Simulation summary

- Sn4GeSe5 in I4, #79, Ge-site Pb, 1 in every 4 substituted: r²SCAN length of lattice vector a 9.463 angstrom, lattice parameter c 6.056 angstrom, average of the 5 shortest interatomic distances from the doping site 3.019 angstrom, lattice volume change on a per-atom basis 1.180 %
- KVSe2 (11-20) surface in P6_3/mmc, #194, 3.5 Å thick layer: r²SCAN (remark: doubtful: the cells may differ in a second way, such as a distortion that only some of them made, so their differences needn't come from the stated change) conduction band minimum below the vacuum level 3.45 eV
- CdHfO3 in R-3, #148: HSE optical transition energy (median) 10.44 eV
- PbSe in Cmcm, #63: PET-OMAD-S (machine-learned potential) mean atomic volume 28.8 A^3/atom [measured: PbSe (Fm-3m): volume 28.71 Å³/atom (diffraction)]